DFT results

We ran r2SCANh on AgGaGeSe4 (I-4) and found that its calculated smallest direct gap is 2.282 eV. In experiments on Ag0.5Ga0.5Ge0.5Se2 (alloy, I-42d), the band gap is 1.86 eV.